Co6TiGe6 (P6/mmm, #191), under uniaxial strain of -0.75% in the [0001] direction by hybrid DFT (HSE06) => density of states within about 0.4 eV of the Fermi energy 0.252 states/eV per atom
alpha-ThSi2-type lanthanum disilicide by DFT (PBEsol) => density of states within about 0.4 eV of the Fermi energy 0.534 states/eV per atom
VNbN2 (P-6m2, #187) by MS2 => density of states within about 0.4 eV of the Fermi energy 0.184 states/eV per atom
Au4Cr (C2/m, #12) by DFT (r2SCAN) => density of states within about 0.4 eV of the Fermi energy 0.355 states/eV per atom, highest spin magnetic moment among all atomic sites 3.512 Bohr magnetons [observed: Au4Cr (Au4X structure, I4/m): ordered moment 3.2 μB (for Cr, literature magnetic measurement)]